Computed values

r2SCAN+rVV10 run on HfOs2 (I4_1/amd) finished: theoretical energy gap = 0.00 eV; vs observed: HfOs2 (P63/mmc): band gap = 0 eV (a metal, no gap)